DFT results

Task: estimate the PBEsol result for ordered Hg₀.₅Zn₀.₅Se (#26).
Answer: volume 25.4 Å3/atom

Q: What does r2SCAN give for InTi (#11)?
A: The volume is 19.1 Å3/atom.

Q: What does HSE06 give for BFe₂ (#12)?
A: The magnetic moment per atom is 1.78 μB per atom.
Experimentally, BFe2 (I4/mcm) has a saturation moment per atom of 1.27 μB (extrapolated to 0 K).

Task: estimate the LDA+SOC result for InLiMg₂Se₄ (#8) (remark: doubtful: it includes the strain energy of another functional's geometry).
Answer: heat of formation -1.02 eV per atom

Task: estimate the MACE-MPA-0 (machine-learned potential) result for Mo2ZrN (Cmmm).
Answer: heat of formation -0.46 eV per atom

Task: estimate the HSE06+D3(BJ) result for SnTe (#63).
Answer: calculated bandgap energy 0.00 eV
Measurements on SnTe (rock salt, Fm-3m) find a band gap of 0.18 eV.

Task: estimate the r2SCAN result for BeZn2SeTe2 (Imm2).
Answer: average electronic part of the relative permittivity 7.132 and static refractive index n(0) averaged over directions 2.671

Q: What does PBEsol give for CrTa₅ (#12) (-2% [001] uniaxial strain)?
A: The volume is 16.5 Å3/atom.

Task: estimate the r2SCAN result for Ga₃PtTa₂ (#166).
Answer: density of states within about 0.2 eV of the Fermi energy 0.359 states/eV per atom

Q: What does PBEsol give for AsBiPSbTi₄ (#10) ((001)-plane biaxial strain: -1.5%)?
A: The density of states within about 0.2 eV of the Fermi energy is 0.648 states/eV per atom, the ΔE vs. the undeformed cell is 4.039 meV per atom and the direction-averaged in-plane stress σip (positive for tension) is -2.331 GPa.

Q: What does PBEsol give for Ag₂BaIn₂Mg (#164)?
A: The incompressibility is 48 GPa.

Q: What does HSE06 give for Ag₂HgS₂SnTe₂ (#5)?
A: The CBM effective mass is 0.08 m0.

Task: estimate the PBEsol result for ordered Mg₀.₂₅Cd₀.₂₅Hg₀.₂₅Zn₀.₂₅O (#8).
Answer: heat of formation -1.32 eV per atom

Task: estimate the PBEsol result for Au2S (Pn-3m) (at 2 GPa).
Answer: volume 23.4 Å3/atom
Experimentally, Au2S (Pn-3m) at ambient pressure has a volume of 21.09 Å³/atom (diffraction).

Task: estimate the BLYP result for AgSbSn₂ (#123).
Answer: heat of formation 0.26 eV per atom

Task: estimate the r2SCAN result for Pb2BO3Br (P321).
Answer: orientationally averaged effective hole mass (harmonic average) 1.105 m0

Q: What does PBEsol give for GeSi₃Sn₂ (#119) ((001)-plane biaxial strain: +3%) (remark: without LO-TO splitting)?
A: The ω_max(Γ) is 347 cm^-1.

Task: estimate the vdW-DF result for ScTaMo4 (F-43m) (remark: doubtful: it includes the strain energy of another functional's geometry).
Answer: heat of formation -0.02 eV per atom

Q: What does PET-OMat-S (machine-learned potential) give for ordered In₀.₂₅Ga₀.₂₅Al₀.₅P₀.₇₅Sb₀.₂₅ (#8)?
A: The incompressibility is 64 GPa.

Q: What does PBEsol give for IrPt₂V₃ (#12)?
A: The calculated bandgap energy is 0.00 eV.

Q: What does LDA (VWN) give for LiLuS₂ (#141)?
A: The orientationally averaged effective hole mass (harmonic average) is 0.514 m0.

Q: What does r2SCAN+D4+SOC give for Cu₂S₂SiTe₂Zn (#5) ((001)-plane biaxial strain: +0.75%)?
A: The calculated min. direct gap is 1.064 eV.

Task: estimate the optB88-vdW result for SeSn₃Te₂ (#155).
Answer: heat of formation -0.22 eV per atom

Q: What does PBEsol give for La₃N₂S (#164)?
A: The product of resistivity and electron mean free path in the ab plane is 20.09 10⁻¹⁶ Ω m², the c-axis resistivity scaling figure of merit (ρ0λ) is 110.9 10⁻¹⁶ Ω m², the VRH Poisson's ratio is 0.282, the longitudinal acoustic velocity (polycrystalline average) is 5.399 km/s, the vt (polycrystal) is 2.973 km/s and the Debye characteristic temperature from elastic data is 363.0 K.

Task: estimate the HSE06 result for ordered Cs₀.₇₅Rb₀.₂₅O (#5) (remark: doubtful: it includes the strain energy of another functional's geometry).
Answer: enthalpy of mixing ΔH_mix from the Cmce end members CsO and RbO 4.209 meV per atom

Q: What does HSE06+D3(BJ) give for BiI₄Sb₃Te₄ (#156)?
A: The heat of formation is -0.43 eV per atom.

Task: estimate the r2SCAN result for chalcopyrite GaAlAs2 (I-42d).
Answer: calculated bandgap energy 1.80 eV

Task: estimate the PBEsol result for Nb3Zn (Pm-3n).
Answer: cell length a 5.107 Å, calculated density 8.581 g/cm³ and mean NN distance 2.629 Å

Q: What does r2SCAN give for InPSi (#160)?
A: The volume is 23.7 Å3/atom.

Q: What does PET-OMat-S (machine-learned potential) give for Al₂CS (#115)?
A: The volume is 15.5 Å3/atom.

Task: estimate the PBEsol result for C₃Si₂Ti (#25).
Answer: Debye characteristic temperature from elastic data 748.2 K

Q: What does optPBE-vdW give for ordered Hf₀.₅Zr₀.₅S₁.₅Se₀.₅ (#8)?
A: The orientationally averaged effective hole mass (harmonic average) is 0.339 m0.